DFT results

[r2SCAN+U+rVV10] Cs₂Cr₂Cl₅F in Cc, no. 9: mean atomic volume = 26 Å^3/atom
[DFT-r2SCAN] Cs₂HfW(CN)₆ in Fm3̄m, no. 225: mean atomic volume = 20 Å^3/atom
[r2SCAN+rVV10] BaSnS₂ in P2₁/c, no. 14: mean atomic volume = 28 Å^3/atom; vs measured: volume 28.57 Å³/atom (diffraction)
[DFT-PBE] CaAgSb in Pnma: mean atomic volume = 25 Å^3/atom; vs measured: volume 24.75 Å³/atom (diffraction)
[DFT-PBE] YFeH3 in Pm-3m: mean atomic volume = 9 Å^3/atom
[DFT-r2SCAN] Ba₂La₂Cu₄O₉ in P4mm, no. 99: mean atomic volume = 14 Å^3/atom
[r2SCAN+rVV10] GdCl₂ in P2/c, no. 13: mean atomic volume = 26 Å^3/atom
[DFT-r2SCAN] TlYTe₂ in I4/mcm, no. 140: mean atomic volume = 36 Å^3/atom
[DFT-r2SCAN] Na₂OsNbO₆ in R3̄, no. 148: mean atomic volume = 11 Å^3/atom
[r2SCAN+U] Li3V5O8 in P2: mean atomic volume = 9 Å^3/atom
[DFT-PBE] LiMgPdSb in F4̄3m, no. 216: mean atomic volume = 18 Å^3/atom
[optB86b-vdW] Au₄P₂S₆ in P1, no. 1: mean atomic volume = 22 Å^3/atom
[DFT-PBEsol] AgN2Cl2 in Pnma: mean atomic volume = 27 Å^3/atom
[DFT-r2SCAN] LiClO₄ in Cmcm, no. 63: mean atomic volume = 11 Å^3/atom; vs measured: LiClO4 (Pnma): volume 11.91 Å³/atom (173 K, diffraction)
[DFT-PBE] FeCo3Rh4 in Im-3m: mean atomic volume = 13 Å^3/atom
[r2SCAN+rVV10] BaNi₃P in I4mm, no. 107: mean atomic volume = 16 Å^3/atom
[DFT-r2SCAN] RbLaTi2O6 in Amm2: mean atomic volume = 12 Å^3/atom
[DFT-r2SCAN] Lu2NiPb2 in C2/m: mean atomic volume = 23 Å^3/atom
[r2SCAN+rVV10] Ac₃Cu₃Sb₄ in I4̄3d, no. 220: mean atomic volume = 26 Å^3/atom
[DFT-PBE] cubic CsSnCl3 in Pm-3m: mean atomic volume = 36 Å^3/atom; vs measured: volume 33.35 Å³/atom (diffraction)
[r2SCAN+rVV10] Mg(HF)2(BF4)2 in P-1: mean atomic volume = 11 Å^3/atom
[DFT-r2SCAN] V₂ReN₂ in I4/mmm, no. 139: mean atomic volume = 10 Å^3/atom
[DFT-PBEsol] LiHf2Mn3P3 in Amm2: mean atomic volume = 13 Å^3/atom
[DFT-r2SCAN] KCaO3(O2)2 in C2: mean atomic volume = 15 Å^3/atom
[DFT-r2SCAN] Co₃BeAl₂ in P3̄m1, no. 164: mean atomic volume = 10 Å^3/atom
[DFT-r2SCAN] CaCuZn₂Al₄ in P4/mmm, no. 123: mean atomic volume = 18 Å^3/atom
[DFT-r2SCAN] Mg3V2O8 in R-3m: mean atomic volume = 11 Å^3/atom
[DFT-r2SCAN] MoAl5BC3 in P3m1, no spin: mean atomic volume = 12 Å^3/atom
[r2SCAN+U] KMn5O10 in C2/m: mean atomic volume = 15 Å^3/atom
[DFT-r2SCAN] KCuFe₂S₄ in I4̄m2, no. 119: mean atomic volume = 20 Å^3/atom
[DFT-r2SCAN] MnV2O6 in I4/mmm: mean atomic volume = 28 Å^3/atom; vs measured: MnV2O6 (C2/m): volume 11.39 Å³/atom (diffraction)
[DFT-r2SCAN] Ga₂HfSe₄ in P3m1, no. 156: mean atomic volume = 26 Å^3/atom